First-principles data

MS-PBEl predicts that NaAlHfPbO6 (space group No. 146) has an atomic volume of 12 Å³ per atom.
DFT-PBEsol predicts that Ti2W (space group No. 63) has an atomic volume of 16 Å³ per atom.
DFT-PBEsol gives MgO (space group No. 160) an atomic volume of 12 Å³ per atom. Measurements on MgO (Fm-3m) find a volume of 9.31 Å³/atom (296 K, diffraction).
MS1 gives Ti2V3Fe (space group No. 166) an atomic volume of 14 Å³ per atom.
DFT-HSE06 gives NaScCdH6 (space group No. 174) an atomic volume of 10 Å³ per atom.
PET-MAD-S 1.6 (machine-learned potential) predicts that wurtzite ZnO ((10-10)-plane biaxial strain: -2.25%) has an atomic volume of 12 Å³ per atom. As measured, unstrained ZnO (P63mc) has a volume of 11.90 Å³/atom (293 K, diffraction).
DFT-HSE06 gives CrRe3Fe2Al2 (space group No. 69) an atomic volume of 13 Å³ per atom.
HISS gives NbNiIrPt (space group No. 47) an atomic volume of 14 Å³ per atom.
DFT-PBEsol predicts that TiMo (space group No. 139) has an atomic volume of 16 Å³ per atom.
DFT-PBEsol gives TiAl2 (space group No. 10) an atomic volume of 16 Å³ per atom. When TiAl2 (Cmmm) is measured, the volume is 16.09 Å³/atom (diffraction).
TPSS gives Mo4WRu (space group No. 123) an atomic volume of 15 Å³ per atom.
SevenNet-0 (machine-learned potential) predicts that K2TiRuO6 (space group No. 225) has an atomic volume of 12 Å³ per atom.
MS-B86bl gives CaY2Au3 (space group No. 123) an atomic volume of 24 Å³ per atom.
SevenNet-0+D3(BJ) (machine-learned potential) predicts that MgIn2GeO6 (space group No. 146) has an atomic volume of 11 Å³ per atom.
MS-PBEl predicts that Zr4RhGa (space group No. 97) has an atomic volume of 20 Å³ per atom.
DFT-PBEsol predicts that Fe3CoMn2 (space group No. 123) (remark: doubtful) has an atomic volume of 10 Å³ per atom.
PET-OMAD-S (machine-learned potential) predicts that In4NSbAs2 (space group No. 6) has an atomic volume of 26 Å³ per atom.
SG4 gives Ba4Zn4SiGePb2 (space group No. 44) an atomic volume of 29 Å³ per atom.
r²SCAN+SOC gives Zr3Ti3Zn2Si (space group No. 189) an atomic volume of 18 Å³ per atom.
GFN1-xTB (tight binding) gives PtPb3SeTe3 (space group No. 160) (remark: doubtful: it relaxed to a cell whose proportions differ from the given one's by over 8%) an atomic volume of 26 Å³ per atom.
DFT-HSE06 gives BaTiP2 (space group C2/m) an atomic volume of 22 Å³ per atom.
DFT-HSE06 predicts that Bi2Sc2AlN5 (space group No. 160) has an atomic volume of 13 Å³ per atom.
DFT-PBEsol gives Ca3La2 (space group No. 166) (pressure: 6 GPa) an atomic volume of 31 Å³ per atom.
MACE-MPA-0+D3(BJ) (machine-learned potential) predicts that SiCl3Br (space group No. 31) has an atomic volume of 32 Å³ per atom.
N12 predicts that TiWNbC3 (space group No. 156) has an atomic volume of 10 Å³ per atom.
vdW-DF-cx predicts that cubic Sr2Si ((001)-plane biaxial strain: +1.6%) has an atomic volume of 37 Å³ per atom. As measured, unstrained Sr2Si (Pnma) has a volume of 33.35 Å³/atom (diffraction).
DFT-PBEsol gives PbS2 (space group No. 58) an atomic volume of 27 Å³ per atom.
DFT-PBEsol predicts that Pt2CuZn (space group Cmmm) has an atomic volume of 14 Å³ per atom.
OFR2 predicts that 2H delafossite AgAlO2 (+2.25% [1-100] uniaxial strain) has an atomic volume of 11 Å³ per atom. Experiment gives unstrained AgAlO2 (P63/mmc) a volume of 11.09 Å³/atom (diffraction).
DFT (LDA) predicts that ZnSiN2 (space group No. 160) (pressure: 9 GPa) has an atomic volume of 10 Å³ per atom.
DFT-r2SCAN gives AlB2P2As (space group No. 119) ((001)-plane biaxial strain: +1%) an atomic volume of 15 Å³ per atom.
DFT-r2SCAN predicts that SrZrO3 (space group No. 167) has an atomic volume of 14 Å³ per atom. Experiment gives SrZrO3 (Pnma) a volume of 13.79 Å³/atom (diffraction).